Computed values

Within PBE0@PBE, S5SeSn3 (space group P3m1, No. 156) (biaxially strained by +1.5% in the (0001) plane, cell otherwise fixed) is found to have a calculated minimum direct band gap of 2.537 eV.

AlN6Sc5 (space group C2/m, No. 12) (ε_biax = -0.8% in the (001) plane) was studied in DFT-PBE, where its calculated minimum direct band gap equals 0.766 eV.

Within GLLB-SC, CdSnS2 (space group P3m1) (on the lattice of CdZnS2) is found to have a calculated minimum direct band gap of 0.457 eV.

Within rev-vdW-DF2, ordered GeSe0.75Te0.25 (space group Pm, No. 6) (ε_biax = -2% in the (001) plane) (remark: doubtful: the gap is so narrow that the bands may be crossed or inverted) is found to have a calculated minimum direct band gap of 0.479 eV.

Within HSE06@PBE, Y2InGaS6 (space group P-6m2) (at 6 GPa) is found to have a calculated minimum direct band gap of 1.513 eV.

Within HSE06@PBE, CaIn2Se4 (space group I-4, No. 82) is found to have a calculated minimum direct band gap of 2.580 eV.

ordered Ta0.75Nb0.25NO (space group Cm, No. 8) (ε_biax = -1% in the (100) plane) was studied in HSE06@PBE, where its calculated minimum direct band gap equals 3.663 eV.

Within PBE+D3(BJ), ordered Ga0.5Al0.5Sb (space group P3m1, No. 156) is found to have a calculated minimum direct band gap of 0.250 eV.

Within DFT (r2SCAN), hexagonal tungstia (space group P6/mmm, No. 191) is found to have a calculated minimum direct band gap of 1.732 eV. In experiments on WO3 (P21/c), the smallest direct gap is 3.5 eV (direct optical gap, photoelectrochemical).

A sheet of SnGeTe2 (+2% biaxial strain in its plane) was studied in hybrid DFT (HSE06), where its calculated minimum direct band gap equals 1.196 eV.

gallium(III) antimonide (GaSb) was studied in B3PW91, where its calculated minimum direct band gap equals 0.715 eV. Experiment gives it a band gap of 0.81 eV (zincblende, 4 K).

Within revPBE, BIn2N7Sc4 (space group Imm2, No. 44) is found to have a calculated minimum direct band gap of 0.587 eV.